We ran PBE+D3(BJ) on HfZrSnS6 (P3m1) and found that its calculated max. energy gap near E_F is 0.792 eV and its calculated energy separation between the highest filled and lowest empty states is 0.792 eV.
We ran TPSS on the (001) facet of B1 sodium iodide (12.8 Å film) and found that its calculated minimum direct energy gap is 4.087 eV. In the lab, bulk NaI (Fm-3m) shows a band gap of 5.9 eV.
When the (010) facet of alpha-molybdenum digermanide (3.5 Å film) is calculated with DFT-PBE, the surface energy γ is 1.60 J m-2.
We ran vdW-DF2 on a two-dimensional (2D) nanosheet of orthorhombic Ti4N4Cl3Br (Fmm2) (2 layers) and found that its calculated energy gap is 0.46 eV.
When RuNiAl6 (P-6m2) is calculated with DFT (LDA), the lattice constant a is 4.178 angstrom and the unit cell dimension c is 7.621 angstrom.
When the (110) surface of zinc-blende GaP (F-43m) (5.8 Å film) is calculated with WC, the VBM depth below vacuum is 5.43 eV. In experiments on it, the ionisation energy is 5.95 eV ((110) face).
We ran DFT-PBEsol on Mn substituting for Zn (site 2 of 3) in MgZnO2 (Cm) (1 in 6) and found that its total spin magnetic moment of the cell is 5 μB and its largest atomic spin magnetic moment is 3.819 μB.
When triclinic Zn6As2PBr3 (P1) is calculated with DFT-PBEsol, the ρ is 5.145 g/cc, the average nearest-neighbor distance is 2.377 angstrom, the lattice constant a is 4.049 angstrom, the lattice parameter b is 6.965 angstrom, the unit cell dimension c is 9.303 angstrom and the average bond length from As to its 4 closest atoms is 2.425 angstrom.
When the (001) facet of orthorhombic VNb2Si6 (C222) (13.0 Å film) is calculated with DFT-PBEsol, the density of states N(E) averaged over approximately E_F ± 0.2 eV is 0.697 states/eV per atom.
When neutral interstitial O in monoclinic Ni2Fe3 (C2/m) (30-atom cell, Ni-rich) is calculated with DFT-PBE, the formation energy is -0.55 eV.
When the (001) facet of orthorhombic Pd3Ti2 (Cmcm) (4.6 Å film) is calculated with DFT-PBEsol (remark: doubtful: the cells may differ in a second way, such as a distortion that only some of them made, so their differences needn't come from the stated change), the work function is 4.42 eV.
When a neutral Nb-on-Ta antisite in TaNbAl6 (Cmmm) (32-atom cell) is calculated with AM05, the density of states N(E) averaged over approximately E_F ± 0.4 eV is 0.166 states/eV per atom.
We ran DFT-PBEsol on a neutral vacant Ge site in tetragonal WGeSi (I4mm) (27-atom cell, from the pure elements) and found that its formation energy is 2.11 eV.
When Pb substituting for Ga (site 3 of 3) in InGa3Se4 (P3m1) (1 in 12) is calculated with DFT-PBEsol (remark: doubtful: the moment doesn't fit the electron count, so bands are partly filled on this k-mesh), the total spin magnetic moment of the cell is 0.548 μB and the largest atomic spin magnetic moment is 0.091 μB.
When trigonal Hg2SeTe (P3m1) is calculated with Stillinger-Weber (force field), the volume per atom is 30.8 Å^3/atom.
We ran PBE+D3(BJ) on a neutral vacant O site in alpha-tin monoxide (32-atom cell, O-rich) and found that its formation energy is 3.89 eV.
We ran DFT-r2SCAN on the (100) facet of tetragonal NiCo2Si6 (I4/mmm) (5.6 Å film) and found that its density of states N(E) averaged over approximately E_F ± 0.2 eV is 0.481 states/eV per atom.
We ran DFT-PBE on a Ge dopant on a B site in monoclinic MgSr2B2O6 (C2/m) (25% Ge) and found that its lattice constant a is 9.261 angstrom, its lattice parameter b is 5.345 angstrom, its unit cell dimension c is 6.320 angstrom, its doped-site bond distance d_avg, averaged over the 3 nearest neighbours is 1.771 angstrom and its relative variation of the volume per atom is 6.006 %.
When neutral P on the As site in monoclinic Al2In2P3As (Pm) (32-atom cell, from the pure elements) is calculated with DFT-PBEsol, the formation energy is -0.24 eV.
When a (101) film of Bi2O2Te (about 8 Å thick (on the ordered crystal's own axes), with La for the outermost Bi) is calculated with DFT-PBEsol, the VBM depth below vacuum is 2.41 eV.
We ran PBE+D3(BJ) on trigonal selenium and found that its lattice constant a is 4.066 angstrom and its unit cell dimension c is 5.131 angstrom. In experiments on it, a = 4.364, c = 4.959 Å (hexagonal, 299 K, X-ray diffraction).
We ran PBE+D3(BJ) on rhombohedral magnesium thioaluminate (R-3m) and found that its electron band mass is 0.47 m_0.
We ran r2SCAN+rVV10 on TiS2 (P-3m1) and found that its formation energy is -1.60 eV per atom. In experiments on it, the formation enthalpy is -407.1 kJ/mol (A (low-temperature solid), 298 K).
We ran DFT-PBE on monoclinic HfSi2N4 (Pm) and found that its electron band mass is 0.60 m_0.
We ran LDA+SOC on orthorhombic ReMoS4 (Pmma) and found that its density of states N(E) averaged over approximately E_F ± 0.4 eV is 0.413 states/eV per atom.
When monoclinic Pt4SSe7 (Pm) is calculated with r2SCAN+D3(BJ), the volume per atom is 20.7 Å^3/atom.
We ran TPSS on the (11-20) surface of In3GaAlAs5 (R3m) (8.4 Å film) and found that its VBM depth below vacuum is 5.03 eV.
We ran DFT-PBEsol on 9R lithium and found that its density of states N(E) averaged over approximately E_F ± 0.4 eV is 0.451 states/eV per atom.
We ran PET-OMat-S+D3(BJ) (machine-learned potential) on a two-dimensional (2D) nanosheet of monoclinic SnGeSb4Te8 (Cm) (2 layers) and found that its energy of cleavage is 0.50 J m-2.
We ran DFT-PBE on the (100) facet of tetragonal Ni2Fe (I4/mmm) (3.8 Å film) and found that its calculated energy gap is 0.00 eV.
When a two-dimensional (2D) nanosheet of tetradymite-type Bi2Se2Te (3 layers) is calculated with PBE0@PBE, the calculated minimum direct energy gap is 1.603 eV. Measurements on bulk Bi2Se2Te (alloy, R-3m) find a band gap of 0.25 eV (ARPES at 10-80 K).
We ran DFT-PBEsol on neutral interstitial B in tetragonal tungsten digermanide (I4/mmm) (27-atom cell) and found that its largest displacement of a host atom is 0.250 angstrom.